First-principles data

ZnCN2 (C2/m) by DD-RSH-CAM → computed bandgap 4.44 eV; vs lab value: ZnCN2 (I-42d): band gap = 4.32 eV (indirect gap)
cubic Mo3Pd (Pm-3n), lattice fixed to that of Nb3Pd by HSE12s+SOC → computed bandgap 0.00 eV
tetragonal TaCuAl2 (P4/mmm) by PET-OMAD-S (machine-learned potential) → elastic constant C44 82.65 GPa, Hill-averaged Poisson ratio 0.279, isotropic aggregate VP 5.361 km/s, transverse sound velocity vt of the polycrystalline aggregate 2.971 km/s, Debye temperature (elastic) 403.2 K
tetragonal Zr2RuZn (P4/mmm) by PET-MAD-S 1.6 (machine-learned potential) → elastic constant C44 31.25 GPa, Hill-averaged Poisson ratio 0.382, isotropic aggregate VP 4.419 km/s, transverse sound velocity vt of the polycrystalline aggregate 1.934 km/s, Debye temperature (elastic) 248.5 K
cubic W3In (Pm-3n) by MACE-MPA-0 (machine-learned potential) → lowest ω_opt(Γ) (< 0 if imaginary) 65.58 1/cm
orthorhombic CaZnHf2O6 (Imm2) by HSE06 → computed lowest direct bandgap 5.036 eV, hole effective mass mh* harmonically averaged over directions 1.232 mₑ
hexagonal La2AgCuSi2 (P-6m2) by MS-PBEl → formation energy per atom -0.56 eV/atom
trigonal ZrSn2SSe5 (P3m1), lattice fixed to that of TiSn2SSe5 by HSE06 → computed lowest direct bandgap 1.542 eV
BeO (F-43m), +3% biaxial strain in the (001) plane, other dimensions held by PBEsol → mean electronic dielectric constant ε∞ 3.155, directionally averaged long-wavelength refractive index 1.776, birefringence n∥ − n⊥ relative to the optic axis -0.004; vs lab value: unstrained BeO (P63mc): electronic permittivity = 3 (optical dielectric constant); unstrained BeO (bromellite, P63mc): size of the birefringence = 0.015 (at 589 nm); unstrained BeO (hexagonal, P63mc): refractive index = 1.72 (at 589 nm)
tetragonal Ni2CuIn (I4/mmm) by PBEsol → formation energy per atom -0.09 eV/atom
cubic ZrIrAuAl (F-43m) by r²SCAN (remark: without LO-TO splitting) → ω_max(Γ) 233 1/cm
cubic SrAl2O4 (Fd-3m) by PBEsol → formation energy per atom -2.84 eV/atom; vs lab value: SrAl2O4 (P21): formation enthalpy = -2325 kJ/mol, or -3.442 eV/atom (298 K, Barin's thermochemical tables)
monoclinic NbW4Mo (C2/m) by WC → electronic density of states near the Fermi level (within about 0.2 eV) 0.409 states/eV per atom
KScTe2 (P63/mmc), on the lattice of RbScTe2 by LDA (remark: doubtful) → mean electronic dielectric constant ε∞ 8.845, directionally averaged long-wavelength refractive index 2.974
monoclinic Mg2Zn2SeS3 (C2) by PET-OMat-S (machine-learned potential) → formation energy per atom -1.07 eV/atom
B2CS (I-42d) by LDA → K0 233 GPa